DFT results

Within PBEsol0, the (010) monoclinic Ag3In2BiO6 surface (space group C2/m) (15.3 Å film) is found to have an electron affinity of 2.75 eV.

the (100) tetragonal ordered Cd0.6Hg0.4Te surface (space group I-4m2) (9.2 Å film) was studied in DFT (PBEsol), where its surface energy equals 0.22 J/m2.

Within DFT (PBEsol), platinum incorporated on the cobalt sublattice (site 1 of 2) in hexagonal TaWCo6 (space group P-6m2) (8.33% Pt) is found to have a density of states within about 0.4 eV of the Fermi level of 0.844 states/eV per atom, a spin polarisation near the Fermi level of -8.47 %, a net spin moment of the cell of 2.84 μB and a largest spin moment on one atom of 0.333 μB.

trigonal Sc2InGaO6 (space group P-3m1) was studied in MACE-MPA-0 (machine-learned potential), where its elastic constant C44 equals 64.26 GPa, its Poisson's ratio (Hill average) equals 0.370, its longitudinal speed of sound in a polycrystal equals 6.457 km/s, its transverse speed of sound in a polycrystal equals 2.929 km/s and its elastic Debye temperature equals 422.5 K.

A neutral oxygen vacancy defect (4-fold site) in tetragonal MgPb3O4 (space group P4mm) (32-atom cell, from the pure elements) was studied in SevenNet-0 (machine-learned potential) (remark: doubtful: it includes the strain energy of another functional's geometry), where its formation energy equals 2.77 eV.

Sn substituting for In in LaPd2In (space group P63/mmc) (1 in 8) was studied in r2SCAN+rVV10, where its density of states within about 0.4 eV of the Fermi level equals 0.502 states/eV per atom.

Within DFT (PBE), zinc at a substitutional site in Al (1 in 27) is found to have a density of states within about 0.4 eV of the Fermi level of 0.371 states/eV per atom.

When LaCo2Ge2 (I4/mmm) is measured, a = 4.11, c = 10.26 Å (powder X-ray diffraction). Within DFT (PBEsol), tetragonal LaCo2Ge2 (space group I4/mmm) is found to have a lattice constant a of 4.009 Å and a lattice constant c of 10.29 Å.

the (010) monoclinic Li2VO3 surface (space group Cc) (4.2 Å film) was studied in PBE+U, where its electron affinity equals 2.44 eV.

the (101) tetragonal CoNiSi4 surface (space group P4/mmm) (6.2 Å film) was studied in DFT (PBE) (remark: doubtful), where its density of states within about 0.2 eV of the Fermi level equals 0.226 states/eV per atom.

Within DFT (PBEsol), neutral antisite sulfur on the lead sublattice in galena (PbS) (space group Fm-3m) (32-atom cell) is found to have a mean outward shift of the defect site's first shell of neighbours of 0.020 Å and a largest shift of a host atom of 0.299 Å.

Within DFT-LDA, a 2D slab of trigonal FeI2 (space group P-3m1) (1 layer) is found to have a net magnetic moment of 1.33 μB/atom.